DFT-HSE06 gives CoPt2Sc (P4/mmm) a calculated band gap of 0.00 eV.
DFT-r2SCAN gives PbZrBa2O6 (C2/m) (remark: doubtful) a hole mass (harmonic mean over directions) of 1.937 m_e.
DFT-r2SCAN predicts that AuCd-type PtNb has a lattice constant a of 4.629 Å, a lattice constant b of 2.784 Å, a lattice constant c of 5.033 Å, a density of 14.75 g/cm³, a mean distance to the nearest neighbour of 2.784 Å and a shortest distance from Pt to another atom of 2.784 Å.
vdW-DF2 predicts that WRu6Ti5 (Cmmm) has a density of states within about 0.4 eV of the Fermi level of 0.834 states/eV per atom.
MACE-MPA-0 (machine-learned potential) predicts that yttrium(III) selenide (Ia-3) has a shear modulus (Hill average) of 22.10 GPa, a Young's modulus (Hill average) of 57.65 GPa, an elastic constant C11 of 75.94 GPa, an elastic constant C12 of 35.72 GPa, an elastic constant C44 of 23.53 GPa and a Poisson's ratio (Hill average) of 0.304.
Experiment gives InVO4 (Cmcm) a volume of 13.53 Å³/atom (diffraction). PET-OMAD-S (machine-learned potential) predicts that indium vanadate (I41/a) has a volume of 10.9 Å³ per atom.
DFT-r2SCAN predicts that B3AlP3As (Pmm2) has a bulk modulus of 135 GPa.
DFT-r2SCAN gives AuIrF6 (R-3) a formation energy of -1.36 eV per atom.
PET-OMat-S (machine-learned potential) predicts that ordered In0.5Al0.5Se (P4/mmm) has a volume of 23.5 Å³ per atom.
DFT-PBEsol gives Sc2Al2B3N7 (Imm2) (remark: doubtful) a mean electronic relative permittivity of 6.290 and a long-wavelength refractive index (mean over directions) of 2.508.
DFT-r2SCAN gives ZrNiGe (P4/nmm) (at 5 GPa) a calculated band gap of 0.00 eV.
DFT-r2SCAN gives TlY3 (Pm-3m) (-0.75% biaxial strain in the (111) plane) (remark: without LO-TO splitting) a highest zone-center phonon frequency of 173 cm⁻¹.
DFT (LDA) gives AlInCaSe4 (I-4) (+2% biaxial strain in the (100) plane) a calculated band gap of 2.24 eV.
vdW-DF gives Zr5Rh4Co (P4/mmm) a density of states within about 0.2 eV of the Fermi level of 1.054 states/eV per atom.
PBEsol+D3(BJ) gives ordered CdSe0.5Te0.5 (P-4m2) a mean electron effective mass of 0.05 electron masses.
DFT-r2SCAN predicts that Ga2Fe3Mn3 (Pmmm) (remark: doubtful) has a reflectance at 589 nm of 60.12 %, a refractive index at 589 nm of 3.068, an extinction coefficient at 589 nm of 3.772, a refractive index at 193 nm of 1.663 and an extinction coefficient at 193 nm of 1.736.
DFT-PBEsol predicts that PtLaGe2 (Cmcm) (+1.2% uniaxial strain along [010]) has a volume of 20.7 Å³ per atom.
DFT-r2SCAN predicts that Zn2BeMgTe4 (P3m1) has a hole mass (harmonic mean over directions) of 0.363 m_e.
r²SCAN+rVV10 predicts that In2SnSe4 (R-3m) has a formation energy of -0.59 eV per atom.
DFT-r2SCAN gives AlPd2Pt (P4/mmm) an elastic Debye temperature of 325.6 K.
DFT-PBEsol predicts that La6In2N (Fm-3m) has a density of states within about 0.2 eV of the Fermi level of 0.960 states/eV per atom.
SevenNet-0 (machine-learned potential) predicts that WRu2Ni3Al4 (P4mm) (remark: without LO-TO splitting) has a highest zone-center phonon frequency of 348 cm⁻¹.
PET-OMat-S (machine-learned potential) predicts that GaCu3Te4 (I-42m) has a formation energy of -0.18 eV per atom.
PET-OMAD-S (machine-learned potential) predicts that ordered Pd2Al1.5Ga1.5 (Pm) (Pm order with 50% unlike pairs) has a formation energy of -0.67 eV per atom.